Calculated properties

Task: estimate the GGA-PBE result for Hf2NbN3 (Immm).
Answer: electronic density of states near the Fermi level (within about 0.4 eV) 0.320 states/eV per atom

Q: What does GGA-PBE give for the (11-20) surface of Hg3S2Te (P3m1) (4.4 Å film)?
A: The electron affinity is 4.18 eV.

Task: estimate the revPBE result for ordered CuIn0.5Al0.5O2 (Pnnm).
Answer: me* 0.53 m_e

Task: estimate the r²SCAN result for the Ge_{Sn} defect in LiNbO3-type manganese metastannate (1 out of 8) (remark: doubtful).
Answer: electronic density of states near the Fermi level (within about 0.4 eV) 0.035 states/eV per atom

Q: What does r²SCAN+D3(BJ) give for the neutral H_{i} defect in ordered Ga0.75Al0.25N (Cm) (vs. pure elements, 32 atoms/cell) (remark: doubtful: it includes the strain energy of another functional's geometry)?
A: The formation enthalpy is 3.30 eV.

Q: What does GGA-PBE give for fluorite cadmium(II) fluoride (Fm-3m)?
A: The low-frequency dielectric constant is 9.8.
Measurements on it find a static permittivity of 8.33 (300 K, at 0.1-10 MHz).

Task: estimate the GGA-PBE result for the Mn_{W} defect (site 1 of 2) in ordered W0.75Mo0.25Si2 (P2/m) (1 out of 6).
Answer: electronic density of states near the Fermi level (within about 0.4 eV) 0.170 states/eV per atom, spin polarization near the Fermi level 25.63 %, total magnetization of the cell 0.875 μB and maximum site-projected spin moment 1.042 μB

Task: estimate the r²SCAN result for the W_{Nb} defect in C15 NbCr2 (1 out of 8).
Answer: substitutional energy 0.48 eV

Q: What does GGA-PBEsol give for the neutral V_{P} defect in NbP (niobium phosphide) (I4_1md) (36-atom supercell) (remark: doubtful)?
A: The calculated highest occupied to lowest unoccupied eigenvalue gap is 0.000 eV.

Task: estimate the GGA-PBE result for LaCuSi (P6_3/mmc).
Answer: electronic density of states near the Fermi level (within about 0.4 eV) 0.587 states/eV per atom

Task: estimate the PBE+D3(BJ) result for a sheet of ZnPS3 (C2/m) (3 layers).
Answer: reciprocal of the direction-averaged inverse hole effective mass 0.466 m_e

Task: estimate the PET-OMAD-S (machine-learned potential) result for Lu3ScAu4Sn4 (P-43m).
Answer: heat of formation -0.81 eV per atom

Q: What does PET-OMAD-S (machine-learned potential) give for TiWTa2Ge4Si4 (C222)?
A: The Voigt–Reuss–Hill shear modulus is 109.9 GPa, the VRH-averaged elastic modulus E is 269.8 GPa, the ω_max(Γ) of the simulation cell is 387.9 1/cm, the ΔE_mix vs. F222 TiTaGe2Si2 and F222 WTaGe2Si2 is -10.76 meV/atom, the VRH Poisson's ratio is 0.228 and the polycrystalline longitudinal elastic wave velocity vl is 5.765 km/s.

Task: estimate the AM05 result for GaSb (gallium antimonide) (I-4m2).
Answer: electronic density of states near the Fermi level (within about 0.2 eV) 0.403 states/eV per atom and average electron speed at the Fermi level 11.91 10⁵ m/s

Task: estimate the PET-MAD-S 1.6 (machine-learned potential) result for a neutral Pt-on-Ti antisite in Ti3Pt (Pm-3n) (32-atom cell, Ti-rich).
Answer: formation enthalpy 1.63 eV

Task: estimate the SCAN result for a free-standing 2D crystal of ordered W0.5Mo0.5SSe (Cm) (1 monolayer) (remark: doubtful).
Answer: valence band maximum below the vacuum level 5.38 eV

Q: What does GGA-PBE give for CuAl3 (R-3m) (remark: doubtful)?
A: The electronic density of states near the Fermi level (within about 0.2 eV) is 0.416 states/eV per atom and the average electron speed at the Fermi level is 8.804 10⁵ m/s.

Q: What does GGA-PBEsol give for the Ti_{V} defect in VPt3 (Pm-3m) (25% Ti-doped)?
A: The electronic density of states near the Fermi level (within about 0.4 eV) is 0.969 states/eV per atom, the spin polarization near the Fermi level is 63.22 %, the total magnetization of the cell is 3.989 μB and the maximum site-projected spin moment is 1.369 μB.

Task: estimate the PBE+D3(BJ) result for a free-standing 2D crystal of SbGaSe2Te (Cm) (1 monolayer) (remark: doubtful).
Answer: valence band maximum below the vacuum level 4.74 eV

Task: estimate the HSE result for Ga6PNAs3Sb (Cm).
Answer: calculated band-gap energy 0.00 eV

Task: estimate the PBE+D3 result for SrLiSn (P63/mmc).
Answer: calculated band-gap energy 0.00 eV

Q: What does GGA-PBE give for the Al_{Ge} defect in HfGeO4 (hafnium germanate) (Cmmm) (1 out of 4)?
A: The lattice parameter along the a axis is 6.563 angstrom, the b-axis lattice constant is 6.687 angstrom, the unit-cell parameter c is 3.076 angstrom, the average bond length at the dopant site (6 nearest neighbors) is 1.971 angstrom and the change in cell volume per atom is -0.109 %.

Q: What does GGA-PBEsol give for the neutral Ga_{Sc} defect (site 1 of 2) in ordered ScGa0.5Al0.5S3 (R3) (30-atom supercell)?
A: The mean radial shift ⟨Δr⟩ of the defect's first neighbours (negative if inward) is -0.075 angstrom and the largest displacement of a host atom is 0.079 angstrom.

Q: What does AM05 give for Si4Sn3Ge (Pm-3m) (remark: doubtful: it includes the strain energy of another functional's geometry)?
A: The ΔE_mix vs. Fm-3m SiSn and Fm-3m SiGe is 36.87 meV/atom.

Task: estimate the GGA-PBE result for ordered NiGe0.5Si0.5 (010) (Pmc2_1) (5.8 Å thick film).
Answer: vacuum work function 4.34 eV

Task: estimate the DFT-LDA result for BaNbO3 (Pm-3m).
Answer: heat of formation -3.33 eV per atom

Task: estimate the GGA-PBEsol result for Si substituting for Al in In2GaAlAs4 (I-4) (1 in 4).
Answer: lattice parameter along the a axis 5.910 angstrom, unit-cell parameter c 11.65 angstrom, average bond length at the dopant site (4 nearest neighbors) 2.407 angstrom and change in cell volume per atom 0.469 %

Q: What does DFT-LDA give for ordered Zr0.75Ti0.25N (P4/mmm)?
A: The electronic density of states near the Fermi level (within about 0.4 eV) is 0.379 states/eV per atom.

Task: estimate the SCAN result for TiSn2S4Se2 (P3m1).
Answer: calculated largest spacing between adjacent energy levels near the Fermi level 0.421 eV and calculated highest occupied to lowest unoccupied eigenvalue gap 0.421 eV

Q: What does SevenNet-l3i5 (machine-learned potential) give for ordered Si1.5Ge0.5C (Imm2)?
A: The elastic-constant Debye temperature TD is 611.1 K.

Task: estimate the r²SCAN result for Sc2O3 (scandium(III) oxide) (C2/m).
Answer: mean atomic volume 12.0 Å3/atom
When Sc2O3 (Ia-3) is measured, the volume is 11.96 Å³/atom (diffraction).

Task: estimate the PBE+D3 result for tetragonal cesium superoxide (100) (11.2 Å thick film).
Answer: electronic density of states near the Fermi level (within about 0.2 eV) 2.303 states/eV per atom